Computed values

Task: estimate the PET-OMAD-S (machine-learned potential) result for SrAgP (P-6m2).
Answer: bulk modulus 59 GPa

Task: estimate the DFT-PBEsol result for PdTeO4 (C2/c).
Answer: calculated smallest direct gap 0.995 eV

Q: What does DFT (r2SCAN) give for ScZrAuZn (P4mm)?
A: The formation energy is -0.53 eV per atom.

Task: estimate the MACE-MPA-0+D3(BJ) (machine-learned potential) result for SrCaCdS3 (C2/c).
Answer: shear modulus (Hill average) 31.13 GPa, Young's modulus (Hill average) 79.70 GPa, Poisson's ratio (Hill average) 0.280, longitudinal speed of sound in a polycrystal 5.025 km/s, transverse speed of sound in a polycrystal 2.777 km/s and elastic Debye temperature 323.7 K

Task: estimate the LAK result for Zr2S (P-3m1).
Answer: density of states within about 0.2 eV of the Fermi level 0.323 states/eV per atom and mean Fermi velocity 4.238 10⁵ m/s

Q: What does DFT (r2SCAN) give for CaTl2Cl4 (C2/m)?
A: The hole mass (harmonic mean over directions) is 1.148 m_e, the shear modulus (Hill average) is 9.07 GPa, the Young's modulus (Hill average) is 22.30 GPa, the Poisson's ratio (Hill average) is 0.230 and the longitudinal speed of sound in a polycrystal is 2.355 km/s.

Q: What does hybrid DFT (HSE06) give for Sc2Mn2CoNi3 (Fmmm)?
A: The volume is 14.4 Å³ per atom.

Q: What does PET-MAD-S 1.6 (machine-learned potential) give for magnesium cyanamide (MgCN2) (R-3m) (+1% uniaxial deformation along [0001])?
A: The mean lattice thermal conductivity at 300 K is 24.53 W/(m K), the lattice thermal conductivity across the c axis at 300 K is 22.72 W/(m K), the lattice thermal conductivity along the c axis at 300 K is 28.15 W/(m K) and the mean lattice thermal conductivity at 300 K with a single isotope of each element is 25.47 W/(m K).

Task: estimate the PET-OMAD-S (machine-learned potential) result for BaMgPF (P4/nmm).
Answer: bulk modulus 48 GPa

Q: What does r²SCAN+D3(BJ)-ATM give for Al (Cmcm)?
A: The density of states within about 0.2 eV of the Fermi level is 0.367 states/eV per atom and the mean Fermi velocity is 13.31 10⁵ m/s.

Q: What does r²SCAN+rVV10 give for Cu2CdSnTe4 (I-42m) (+1.6% uniaxial strain along [001], other dimensions held)?
A: The energy relative to the unstrained cell is 1.623 meV/atom and the uniaxial stress, positive in tension is 1.085 GPa.

Task: estimate the DFT (r2SCAN) result for Zn2ScPd3 (P4/mmm).
Answer: volume 15.2 Å³ per atom

Q: What does HISS give for AlB2-type zirconium diboride?
A: The lowest optical phonon at the zone centre (negative if imaginary) is 483.5 cm⁻¹.

Task: estimate the hybrid DFT (HSE06) result for KLiPdO2 (C2/m).
Answer: lowest optical phonon at the zone centre (negative if imaginary) -38.80 cm⁻¹

Q: What does MACE-MPA-0 (machine-learned potential) give for TaMo6 (R-3m) (biaxial ε_∥ = -2%, (0001) plane) (remark: without LO-TO splitting)?
A: The highest zone-center phonon frequency is 234 cm⁻¹.

Task: estimate the DFT (r2SCAN) result for NaAgO2 (C2/c).
Answer: volume 14.8 Å³ per atom

Task: estimate the WC result for Rb2LuScS4 (P-3m1).
Answer: mean electron effective mass 0.77 electron masses

Task: estimate the HSE12s result for LaNiGe3 (Fmm2).
Answer: density of states within about 0.4 eV of the Fermi level 0.208 states/eV per atom

Q: What does PET-OMAD-S (machine-learned potential) give for TiNbRu4Al2 (P4/mmm)?
A: The formation energy is -0.72 eV per atom.

Q: What does rVV10 give for Ga6Se5S (P3m1) (under an applied pressure of 3 GPa)?
A: The volume is 23.3 Å³ per atom.

Q: What does hybrid DFT (HSE06) give for CSi3Ge4 (R3m) (remark: doubtful: it includes the strain energy of another functional's geometry)?
A: The formation energy is 0.35 eV per atom.

Q: What does DFT-PBEsol give for W6IrAl (Pm-3) (remark: without LO-TO splitting)?
A: The highest zone-center phonon frequency is 339 cm⁻¹.

Q: What does AM05 give for TiAl2Si (Cmcm) (with the lattice vectors of ZrAl2Si)?
A: The density of states within about 0.2 eV of the Fermi level is 0.339 states/eV per atom.

Task: estimate the r²SCAN+SOC result for Ti2ZnSn (P4/mmm).
Answer: calculated band gap 0.00 eV

Task: estimate the hybrid DFT (HSE06) result for In2GaAlTe4 (C2) (remark: without LO-TO splitting).
Answer: highest zone-center phonon frequency 319 cm⁻¹

Task: estimate the DFT (r2SCAN) result for Ruddlesden-Popper Ba2ZrO4 (I4/mmm).
Answer: volume 16.9 Å³ per atom
When it is measured, the volume is 17.16 Å³/atom (diffraction).

Q: What does DFT (r2SCAN) give for Y3PS2 (P-3m1)?
A: The formation energy is -2.21 eV per atom.

Task: estimate the MACE-MPA-0 (machine-learned potential) result for Ca6HfSe8 (Fm-3m).
Answer: shear modulus (Hill average) 28.00 GPa, Young's modulus (Hill average) 68.76 GPa, elastic constant C11 88.76 GPa, elastic constant C12 18.74 GPa, elastic constant C44 24.11 GPa and highest zone-centre vibration of the computed cell 247.8 cm⁻¹

Q: What does DFT (r2SCAN) give for VW (Fd-3m) (biaxial ε_∥ = +1.5%, (111) plane)?
A: The density of states within about 0.2 eV of the Fermi level is 0.892 states/eV per atom, the mean Fermi velocity is 5.114 10⁵ m/s, the energy relative to the unstrained cell is 5.862 meV/atom and the mean in-plane stress, positive in tension is 4.434 GPa.

Task: estimate the DFT-PBEsol result for Nb4WMo (P-3m1).
Answer: lowest optical phonon at the zone centre (negative if imaginary) 143.6 cm⁻¹, resistivity from phonons at 300 K (in the basal plane) 8.881 μΩ cm, resistivity from phonons at 300 K (along c) 9.090 μΩ cm, electron-phonon coupling constant λ 0.562 and electrons' mean free path at 300 K 7.225 nm

Q: What does hybrid DFT (HSE06) give for Zr2NbC3 (I4/mmm) (remark: doubtful: it includes the strain energy of another functional's geometry)?
A: The formation energy is -0.90 eV per atom.

Task: estimate the DFT (r2SCAN) result for IrPt3 (I4/mmm).
Answer: density of states within about 0.2 eV of the Fermi level 1.480 states/eV per atom, mean Fermi velocity 3.606 10⁵ m/s, Drude plasma energy (mean over directions) 6.724 eV, Drude plasma energy (in the basal plane) 7.230 eV, Drude plasma energy (along c) 5.577 eV and resistivity times mean free path, ρλ (mean over directions) 4.997 10⁻¹⁶ Ω m²